Simulation summary

In the lab, AlN (P63mc) shows a volume of 10.43 Å³/atom (diffraction). According to rVV10, AlN [P-6m2, hexagonal] has a V/N of 12.9 Å^3/atom.

At the r2SCAN level, Y3GaC [Pm-3m] shows a V/N of 22.9 Å^3/atom.